DFT results

Calculations on Sc on the Zr site (Sc_Zr) in C15 ZrV2 in Fd-3m, cubic (site fraction 1/8) with SCAN (remark: doubtful: it includes the strain energy of another functional's geometry) yield a substitutional energy of 0.78 eV.

With CHGNet 0.3.0 (machine-learned potential), we obtain for trigonal LuYO3 (11-20) in P3m1, trigonal (slab thickness = 5.4 Å) a surface energy γ of 1.34 J/m².

With SevenNet-0+D3(BJ) (machine-learned potential), we obtain for a sheet of BO2N in Pmm2 (2 layers) a cleaving energy of 0.03 J/m².

With MACE-MPA-0 (machine-learned potential), we obtain for Pb substituting for Ta in Ta2VC3 in C2/m (1 in 10) a substitutional energy of 7.04 eV.

Calculations on a neutral Se-on-S antisite (next to 2 Bi and 4 Sc) in a sheet of ScBiSSeTe (20-atom cell, from the pure elements) with PET-OMAD-S (machine-learned potential) yield a formation enthalpy of 0.25 eV.

With optB88-vdW, we obtain for hcp lithium metal a DOS within ~0.4 eV of EF of 0.429 states/eV per atom.

Calculations on tetragonal HfGeSn2O8 in I-4m2, tetragonal with DFT (r2SCAN) yield a density of 6.953 g/cm³, a mean distance to the closest neighbouring atom of 1.926 angstrom, a lattice parameter a of 6.475 angstrom, a unit cell dimension c of 7.025 angstrom and an average distance from Sn to its 4 nearest neighbors of 1.945 angstrom.

With PW91, we obtain for monoclinic Na2Ag2Sb4Se7S in Cm, monoclinic (remark: doubtful: it includes the strain energy of another functional's geometry) an alloy formation enthalpy from the R3m parent compounds Ag4Sb4Se7S and Na4Sb4Se7S of 3.945 meV per atom.

With DFT (LDA), we obtain for a 2D form of rhombohedral germanium selenide (2-layer-thick film) a cleaving energy of 0.86 J/m².

Calculations on a sheet of SnGeSeTe in Pm (1 layer) with DFT-PBE (remark: doubtful: it includes the strain energy of another functional's geometry) yield a formation energy from the elements of -0.19 eV atom⁻¹.

With DFT (r2SCAN), we obtain for zinc-blende AlP in F-43m a V/N of 20.5 Å3/atom.

Calculations on a neutral Ta vacancy (V_Ta) in a sheet of tantalum diselenide (TaSe2) (periodic cell with 36 atoms) with DFT (r2SCAN) yield a DOS within ~0.4 eV of EF of 0.397 states/eV per atom.

Calculations on the (0001) facet of rhombohedral gallium phosphide (GaP) in R-3m, rhombohedral (slab thickness = 6.4 Å) with rSCAN yield an ionization energy of 5.09 eV. Experimentally, GaP (F-43m) has an ionisation energy of 6 eV (approximate).

With DFT (r2SCAN), we obtain for rhombohedral La2FeAlO6 (11-20) in R-3, rhombohedral (slab thickness = 11.1 Å) (remark: not the ground state) an EA of 4.11 eV.

With vdW-DF-C09, we obtain for a neutral C vacancy (V_C) (next to 4 W) in trigonal WSiC2 in P3m1, trigonal (32-atom cell, chemical potentials of the pure elements) (remark: doubtful: it includes the strain energy of another functional's geometry) a formation enthalpy of -0.01 eV.

Calculations on W on the Ti site (W_Ti) (site 2 of 2) in monoclinic HfTi2VO8 in Pm, monoclinic (site fraction 1/4) with DFT-PBEsol (remark: doubtful: the moment doesn't fit the electron count, so bands are partly filled on this k-mesh) yield a net μ_spin per cell of 3.772 μ_B and a largest local spin magnetic moment μ_spin of 1.158 μ_B.

With DFT-PBE, we obtain for rhombohedral ScVC2 (11-20) in R-3m, rhombohedral (slab thickness = 7.7 Å) a mean distance to the closest neighbouring atom of 2.059 angstrom, a separation of the film's two opposite outermost atomic planes of 6.295 angstrom and a minimum atomic pair distance r_min of 1.919 angstrom.

With DFT-PBE, we obtain for F on the O site (F_O) (next to 3 Mn) in rhombohedral Mn3BiO8 in R-3m, rhombohedral (site fraction 1/16) (remark: doubtful: the moment doesn't fit the electron count, so bands are partly filled on this k-mesh) a net μ_spin per cell of 16.84 μ_B and a largest local spin magnetic moment μ_spin of 2.705 μ_B.

With r2SCAN+rVV10, we obtain for a 2D form of orthorhombic WMoTe4 in Pmn21, orthorhombic (2-layer-thick film) a DOS within ~0.2 eV of EF of 0.160 states/eV per atom.

Calculations on tetragonal BaRhAgAs2 (100) in I-4m2, tetragonal (slab thickness = 6.7 Å) with DFT-PBE yield a DOS within ~0.2 eV of EF of 0.459 states/eV per atom.

With DFT-PBE, we obtain for trigonal Ir2AlSi2 (10-10) in P-3m1, trigonal (slab thickness = 3.6 Å) a workfunction of 4.96 eV.

With PBE+D3(BJ), we obtain for a 2D form of trigonal ZrV2O6H2 in P-3m1, trigonal (1L nanosheet) a vertical distance between the top and bottom atoms of 6.573 angstrom and a lattice parameter a of 5.776 angstrom.

Calculations on tetragonal PtPd2NiSi2 in P-4m2, tetragonal with BLYP yield a DOS within ~0.4 eV of EF of 0.421 states/eV per atom.

With DFT (r2SCAN), we obtain for monoclinic Lu4S5O (100) in C2, monoclinic (slab thickness = 9.8 Å) a surface energy γ of 0.71 J/m².

Calculations on orthorhombic Mo2WSn6 in C222, orthorhombic with PET-OMAD-S (machine-learned potential) yield a formation energy from the elements of 0.20 eV atom⁻¹.

Calculations on rhombohedral GaAlO3 in R-3, rhombohedral with DFT (LDA) (remark: doubtful: it includes the strain energy of another functional's geometry) yield a formation energy from the elements of -2.75 eV atom⁻¹.

Calculations on a 2D form of monoclinic SnPtS4 in P2/m, monoclinic (1L nanosheet) with DFT (LDA) yield an EA of 5.05 eV.

With DFT (LDA), we obtain for a 2D form of tin monoxide (SnO) an EA of 2.48 eV.

Calculations on tetragonal HfCoNiSi2 (100) in P4/nmm, tetragonal (slab thickness = 5.5 Å) with PET-OMat-S (machine-learned potential) yield a surface energy γ of 2.25 J/m².

With DFT-PBE, we obtain for ferroelectric sodium nitrite (010) (slab thickness = 8.2 Å) a theoretical min. direct gap of 1.822 eV. Experimentally, bulk NaNO2 (Imm2) has an optical gap of 3.22 eV (77 K, optical absorption onset).

Calculations on TaMoN2 in P63/mmc with DFT-PBE yield a V/N of 10.5 Å3/atom.

Calculations on tetragonal GaAl4P5 (100) in I-4, tetragonal (slab thickness = 4.4 Å) with DFT-PBEsol yield a theoretical VBM–CBM gap of 0.73 eV.